{"formula": "marcasite-type ruthenium diarsenide", "sg": "Pnnm, No. 58", "xc": "DFT (r2SCAN)", "calculated least direct gap [eV]": 0.93}
{"formula": "cubic dithallium trioxide", "xc": "HSE06, corrected for spin-orbit coupling", "calculated least direct gap [eV]": 0.29, "experiment": "optical gap 1.6 eV"}
{"formula": "orthorhombic Ba3Tb2P4S16", "sg": "Pbcn, No. 60", "xc": "PBE+D3", "remark": "4f levels left out", "calculated least direct gap [eV]": 2.28}
{"formula": "orthorhombic caesium tin iodide (CsSnI3)", "sg": "Pnma, No. 62", "xc": "r2SCAN+rVV10, corrected for spin-orbit coupling", "remark": "it relaxed far from the starting structure", "calculated least direct gap [eV]": 0.49}
{"formula": "monoclinic MoO2", "sg": "P21/c", "xc": "HSE06+D3", "calculated least direct gap [eV]": 0.46}
{"formula": "tetragonal copper iron diselenide (CuFeSe2)", "sg": "P-42m, No. 111", "xc": "r2SCAN+D3", "remark": "D3 may have made this false", "calculated least direct gap [eV]": 0.82}
{"formula": "monoclinic In4(P2S6)3", "sg": "P21/c, No. 14", "case": "on the r2SCAN+rVV10 structure", "xc": "G₀W₀@r2SCAN", "calculated least direct gap [eV]": 2.96}
{"formula": "demicheleite-(Br) (BiSBr)", "sg": "Pnma", "case": "on the r2SCAN+rVV10 structure", "xc": "QSGW with the vertex", "calculated least direct gap [eV]": 3.16, "experiment": "BiSBr (Pnma): smallest direct gap 1.97 eV (nanostructure, diffuse reflectance)"}
{"formula": "Sr2ZnSn2OS6", "sg": "P-421m", "xc": "vdW-DF3-opt2", "calculated least direct gap [eV]": 1.82, "experiment": "band gap 3.52 eV"}
{"formula": "monoclinic chromous sulfide (CrS)", "sg": "C2/c, No. 15", "xc": "DFT (r2SCAN)", "calculated least direct gap [eV]": 0.23}
{"formula": "orthorhombic cobalt gallate (CoGa2O4)", "sg": "Imma, No. 74", "xc": "PBE0", "calculated least direct gap [eV]": 3.36}
{"formula": "CsCl-type caesium iodide", "sg": "Pm-3m, No. 221", "case": "on the r2SCAN+rVV10 structure", "xc": "DD-r2SCANH with spin-orbit coupling", "calculated least direct gap [eV]": 6.13, "experiment": "band gap 6.2 eV"}
{"formula": "antifluorite Mg2Ge", "sg": "Fm-3m", "xc": "optB86b-vdW", "calculated least direct gap [eV]": 1.09, "experiment": "smallest direct gap 1.6 eV (fluorite, Γ15 to Γ1 transition, from optical spectra)"}
{"formula": "defect chalcopyrite ZnGa2Se4", "sg": "I-4", "xc": "r2SCAN+rVV10", "calculated least direct gap [eV]": 2.06, "experiment": "band gap 2.2 eV (defect chalcopyrite, 298 K, approximate)"}
{"formula": "orthorhombic Sr2SnS3F2", "sg": "Pnma, No. 62", "case": "on the r2SCAN structure", "xc": "G₀W₀@PBE", "calculated least direct gap [eV]": 3.67}
{"formula": "monoclinic Zn2MoO4(SeO3)", "sg": "P21, No. 4", "case": "on the r2SCAN structure", "xc": "PBE0", "calculated least direct gap [eV]": 6.06}
{"formula": "monoclinic CaSi2O5", "xc": "r2SCAN0", "calculated least direct gap [eV]": 8.59}
{"formula": "CsB3O5", "sg": "P212121", "case": "on the r2SCAN structure", "xc": "QSGW", "calculated least direct gap [eV]": 10.58, "experiment": "optical gap 7.42 eV (absorption edge)"}
{"formula": "orthorhombic barium diiodide", "sg": "Pnma, No. 62", "xc": "r2SCAN+rVV10, corrected for spin-orbit coupling", "calculated least direct gap [eV]": 3.34}
{"formula": "monoclinic thallium gallium selenide", "sg": "C2/c, No. 15", "xc": "r2SCAN0", "calculated least direct gap [eV]": 2.97}
{"formula": "Ca2Ge", "sg": "Pnma", "case": "on the r2SCAN structure", "xc": "B3LYP", "calculated least direct gap [eV]": 1.25}
{"formula": "monoclinic thallous telluride (Tl2Te)", "sg": "C2/c, No. 15", "xc": "HSE06+D3", "calculated least direct gap [eV]": 0.62}
{"formula": "CaFe2O4-type strontium indium oxide", "case": "on the r2SCAN structure", "xc": "r2SCAN0", "calculated least direct gap [eV]": 4.64, "experiment": "band gap 3.6 eV (tunnel structure)"}
{"formula": "cristobalite-type BPO4", "sg": "I-4", "case": "on the r2SCAN structure", "xc": "PBE0", "calculated least direct gap [eV]": 10.53}